DFT results

| Compound | Space group | System | Method | Mean atomic volume [Å3/atom] | observed |
|---|---|---|---|---|---|
| B5 Co4 Mn1 Ru2 | P3̄m1 | - | r2SCAN meta-GGA | 10 | - |
| Bi1 In5 Se1 | P3̄m1 | - | r2SCAN+rVV10 | 29 | - |
| Ga3 S4 | Pnnm | - | r2SCAN+rVV10 | 24 | - |
| As2 Zn3 | Cmcm | without spin polarization | r2SCAN+rVV10 | 20 | As2 Zn3 (Pn-3m): volume 19.61 Å³/atom (diffraction) |